Calculated properties

Within HSE06 hybrid DFT, Fe_Si (site 1 of 2) in monoclinic hafnium(IV) silicate (HfSiO4) (P21) (1/4 substitution) (remark: doubtful) is found to have a calculated maximum gap around the Fermi energy of 2.764 eV. When undoped HfSiO4 (amorphous) is measured, the band gap is 6.0 eV. Sn substituting for Ga in Li2GaAlO4 (C2221) (1 in 4) was studied in DFT (PBE), where its calculated maximum gap around the Fermi energy equals 2.603 eV and its calculated energy gap between occupied and unoccupied states equals 0.000 eV. monoclinic Ge9Si5 (Cm) was studied in DFT (PBEsol), where its calculated maximum gap around the Fermi energy equals 0.379 eV and its calculated energy gap between occupied and unoccupied states equals 0.379 eV. Co_Al in tetragonal lithium aluminium oxide (LiAlO2) (P41212) (1/8 substitution) was studied in DFT (PBEsol), where its calculated maximum gap around the Fermi energy equals 1.415 eV and its calculated energy gap between occupied and unoccupied states equals 0.100 eV. Neutral Sb_Co in cubic cobalt sulfoantimonide (CoSbS) (P213) (24-atom simulation cell) was studied in HSE06 hybrid DFT, where its calculated maximum gap around the Fermi energy equals 0.702 eV and its calculated energy gap between occupied and unoccupied states equals 0.702 eV. In the lab, undoped CoSbS (Pbca) shows a band gap of 0.69 eV (polycrystal, Arrhenius slope of the intrinsic resistivity above 700 K). Within LAK, N_O (site 3 of 4) in monoclinic ScInSi2O7 (C2) (14.3% N substitution) (remark: doubtful) is found to have a calculated maximum gap around the Fermi energy of 1.756 eV. Within HSEsol, monoclinic ordered Zr0.25Ti0.75O2 (Pm) is found to have a calculated maximum gap around the Fermi energy of 4.446 eV and a calculated energy gap between occupied and unoccupied states of 4.446 eV. Within HSE06@PBE, a neutral Zn vacancy (site 1 of 3) in Zn3GeO4 (R3m) (32-atom cell) (remark: doubtful: the cells may differ in a second way, such as a distortion that only some of them made, so their differences needn't come from the stated change) is found to have a calculated maximum gap around the Fermi energy of 1.979 eV and a calculated energy gap between occupied and unoccupied states of 1.979 eV.